## BiAlO3 in R3m, rhombohedral, +1% (0001) biaxial strain
PET-OMat-S (machine-learned potential) results
mean atomic volume: 11.7 Å³/atom

## ordered Cd0.5Zn0.5Se in P3m1, trigonal, 6 GPa
PBEsol results
theoretical E_g: 0.84 eV
lab value: Cd0.5Zn0.5Se (alloy, F-43m) at ambient pressure: band gap 2.1 eV (experimental value quoted from Adachi's 2009 compilation)

## Hf2TiMoSi4 in Pmmm, at 9 GPa
PBEsol results
theoretical E_g: 0.00 eV

## cubic BaZrO3 in Pm-3m, cubic, uniaxial strain ∥ [111]: -2.4%
PBEsol results
minimum optical phonon frequency ω_min at the Γ point (imaginary modes negative): 97.31 cm^-1

## zinc-blende CdO
PBE+D3(BJ) results
unit cell dimension a: 5.109 Å
mass density: 6.395 g/cm^3
mean nearest-neighbour (NN) spacing: 2.212 Å
closest interatomic contact involving cadmium: 2.212 Å
lab value: CdO (Fm-3m): density 8.15 g/cm³ (293 K, crystalline)

## Zr2Ti2CN3 in R-3m, rhombohedral, +1.5% (0001) biaxial strain
r2SCAN results
ε_zz (z normal to the (0001) plane): -1.001 %

## Pb2SbNbO6 in Amm2, orthorhombic, +1.2% (001) biaxial strain
PBEsol results
unit cell dimension a: 8.182 Å
unit-cell parameter b: 6.187 Å
unit cell dimension c: 6.165 Å
mass density: 7.716 g/cm^3
mean nearest-neighbour (NN) spacing: 2.064 Å
shortest center-to-vertex distance in the Nb coordination polyhedron: 1.849 Å

## ordered Ga1.5Al0.5NAs in Cm, monoclinic
PBE results
DOS near E_F (about ±0.2 eV): 0.145 states/eV per atom

## HfSSe, free-standing 2D crystal
HSE06 results
theoretical E_g: 1.43 eV

## CaSbSe3 in R-3, rhombohedral
PBE+D3(BJ) results
mass density: 4.595 g/cm^3
mean nearest-neighbour (NN) spacing: 2.604 Å
unit cell dimension a: 6.947 Å
unit cell dimension c: 20.69 Å
average of the 6 shortest interatomic distances from the Ca site: 2.981 Å

## InOBr in Pmmn, orthorhombic, +4.5% [010] uniaxial strain, lateral dimensions fixed
PBE+D3(BJ) results
minimum optical phonon frequency ω_min at the Γ point (imaginary modes negative): 47.03 cm^-1
ε_∞ (isotropic average): 4.128
n_avg (long-wavelength limit, mean over directions): 2.032

## ordered Sr0.5Ba0.5TiO3 in P4/mmm, tetragonal
PBE results
remark: doubtful: it includes the strain energy of another functional's geometry
formation energy: -3.23 eV per atom

## ZnMn in Pm-3m
PBE results
DOS near E_F (about ±0.2 eV): 0.512 states/eV per atom
mean magnitude of the group velocity on the Fermi surface: 2.860 10⁵ m/s
electron spin polarization in an energy window around E_F: -28.50 %
max. atomic spin moment m_s: 2.808 μB
lab value: Mn0.50Zn0.50 (alloy, β1, CsCl type, Pm-3m): ordered moment 3.4 μB (for Mn, canted, total Mn moment, neutron diffraction)

## ordered Sc0.5Al0.5N in R3m, rhombohedral
WC results
remark: doubtful
hole effective mass m_h* harmonically averaged over directions: 2.237 m0

## CrTaSe4 in P-6m2
LDA (VWN) results
remark: doubtful: a missing or small moment may come from starting with too little spin, or none
DOS near E_F (about ±0.2 eV): 0.472 states/eV per atom

## Ga2AlBAs4 in Pm, monoclinic, 6 GPa
PBE results
theoretical E_g: 0.56 eV

## rhombohedral RbGeI3, (10-10) biaxial strain, ε_∥ = +3%, ε_⊥ = 0
vdW-DF-cx results
average in-plane stress (tensile positive): 0.833 GPa

## Si4GeSn3 in R3m, +0.8% biaxial strain in the (0001) plane
GFN1-xTB (tight binding) results
ΔE vs. the undeformed cell: 0.944 meV atom⁻¹
average in-plane stress (tensile positive): 0.700 GPa

## cubic Li3Bi in Fm-3m
PBEsol results
mean atomic volume: 18.4 Å³/atom

## Pb2GaNbO6 in P4/mmm, tetragonal, keeping the Pb2InNbO6 lattice
PBE0@PBE results
theoretical minimum direct energy gap: 3.742 eV

## PbGe3O8 in Cmmm, orthorhombic
PBE results
G_Hill: 86.34 GPa
Young's modulus E in the Hill approximation: 221.2 GPa

## Ba3Hf2ZrO9 in P-3m1, trigonal
PBEsol results
remark: doubtful
hole effective mass m_h* harmonically averaged over directions: 1.164 m0

## ordered SnGe0.5Si1.5N4 in Pm, monoclinic
revPBE+D3(BJ) results
theoretical E_g: 2.20 eV

## NiPt in R-3m, rhombohedral, uniaxial strain ∥ [0001]: +2.4%
MACE-MPA-0 (machine-learned potential) results
mean atomic volume: 13.8 Å³/atom

## ZrGeSi2O8 in C2/m, monoclinic, +1.6% (001) biaxial strain
GLLB-SC results
electron effective mass m*: 0.47 m0

## Si in C2/m, monoclinic
PET-OMat-S (machine-learned potential) results
mean atomic volume: 21.2 Å³/atom
lab value: Si (Fd-3m): volume 20.02 Å³/atom (diffraction)

## Cs2PbSnBr6 in P4/mmm, +2.4% biaxial strain in the (110) plane, other dimensions held
PBE0 results
theoretical minimum direct energy gap: 2.639 eV

## RuIr2Co in C2/m, monoclinic, -1.6% (001) biaxial strain
PBE results
magnetization M: 0.31 μB per atom

## PdSeS in Pca2_1, orthorhombic, (001) biaxial strain, ε_∥ = +1.6%, ε_⊥ = 0
rev-vdW-DF2 results
average in-plane stress (tensile positive): 2.894 GPa

## Cd2TiSiO6 in P4/mmm
SevenNet-l3i5 (machine-learned potential) results
remark: without LO-TO splitting
highest-frequency Γ mode without LO–TO splitting: 872 cm^-1

## Zr2Fe3Ge in P6_3/mmc, hexagonal
AM05 results
DOS near E_F (about ±0.4 eV): 0.681 states/eV per atom
electron spin polarization in an energy window around E_F: -8.20 %
max. atomic spin moment m_s: 1.650 μB

## wurtzite ZnSe in P6_3mc, hexagonal, +1.6% [0001] uniaxial strain, lateral dimensions fixed
LDA results
theoretical minimum direct energy gap: 1.407 eV
lab value: unstrained ZnSe (wurtzite, P63mc): band gap 2.8 eV (0 K, direct)